| crystal | symmetry | case | theory | remark | result |
|---|---|---|---|---|---|
| MnNi2Sn2 | P-3m1 | - | r2SCAN | - | volume 16.6 Å3/atom |
| ordered Hf1.5Ti0.5O3 | Cmm2 | (201) surface plane | r2SCAN | - | surface energy γ 1.52 J m⁻² |
| Pd33Se4 | P4/mmm | - | r2SCAN+rVV10 | - | theoretical bandgap 0.00 eV |
| MnO(SeO4) | C2/c | - | r2SCAN+U+rVV10 | - | density 4.31 g cm⁻³; ΔE vs. competing phases 112 meV atom⁻¹ |
| BC2N | R3m | - | r2SCAN+rVV10 | - | volume 5.8 Å3/atom |
| Sn9As6OS2 | P31m | - | r2SCAN | - | ΔE_f -0.17 eV atom⁻¹ |
| Yb4Os7Ge6 | Im-3m | - | r2SCAN | - | magnetic moment per atom 0.00 μB/atom |
| CaCu2Se2 | P-3m1 | - | r2SCAN | - | volume 19.5 Å3/atom |
| Ba3NTe | Pm-3m | (210) surface plane | r2SCAN | perhaps lowered by a distortion | surface energy γ 0.16 J m⁻² |
| Ti2V3C4 | C2/m | - | r2SCAN | - | theoretical bandgap 0.00 eV |
| HfTi4C4As | P-6m2 | - | r2SCAN | - | bulk modulus B 215 GPa |
| GaAlSiS4 | I222 | - | r2SCAN | - | magnetic moment per atom 0.00 μB/atom |
| PdTeS | P3m1 | (0001) surface plane, sites: 1 | RPA, on RPBE's structures | - | ΔE_O* (RPA) 1.68 eV; OH adsorption energy E_ads calculated within the random-phase approximation (RPA) 0.94 eV; atomic oxygen adsorption energy minus OH adsorption energy within the random-phase approximation (RPA) 0.74 eV |
| Sr3(SO4)F4 | Pmma | - | a hybrid's calculation of manganese's light (HSE06 ΔSCF on r2SCAN+U's structure, scaled to measurement) | - | emission energy E_em of Mn²⁺ 2.02 eV |
| KZr18C9Br18 | P-3m1 | - | r2SCAN | - | volume 23.9 Å3/atom |
| rock-salt LaO | - | - | RPA on RPBE's orbitals, for r2SCAN+rVV10's lowest face | - | E_surf (RPA) 1.07 J m⁻² |
| Fe6AlGe | P-6m2 | (10-10) surface plane | r2SCAN | - | surface energy γ 1.69 J m⁻² |
| Mg25Sn2As14 | P1 | - | r2SCAN+rVV10 | - | bulk modulus B 53 GPa |
| LaFe3 | Cmcm | - | r2SCAN | - | ΔE_f 0.22 eV atom⁻¹ |
| GeSb4S8 | F-43m | (100) surface | r2SCAN | - | surface energy γ 0.12 J m⁻² |
| Bi2O2(SO4) | C2/c | (101) surface | r2SCAN | - | surface energy γ 0.47 J m⁻² |
| Cs2Ni5Mn2Al2O14 | P-1 | - | r2SCAN+U+rVV10 | - | bulk modulus B 78 GPa |
| NiSnF8 | P-1 | (100) surface | r2SCAN+rVV10 | - | E_vac − E_VBM (semilocal DFT) 10.24 eV; electron affinity (semilocal DFT) 9.37 eV |
| Ba5Nb3O13 | P63/m | - | r2SCAN | - | density 4.81 g cm⁻³; ΔE vs. competing phases 70 meV atom⁻¹; cohesive energy per atom 6.20 eV atom⁻¹ |